{"formula": "Li2CN2", "sg": "I4/mmm, #139", "xc": "r²SCAN", "remark": "without LO-TO splitting", "highest phonon wavenumber at q = 0 (without LO–TO splitting) [cm^-1]": 2061, "measured": "highest zone-centre phonon 2035 cm⁻¹ (powder, diffuse-reflectance FTIR)"}
{"formula": "cubic In2Ge2O7", "xc": "HSE06", "remark": "without LO-TO splitting", "highest phonon wavenumber at q = 0 (without LO–TO splitting) [cm^-1]": 829}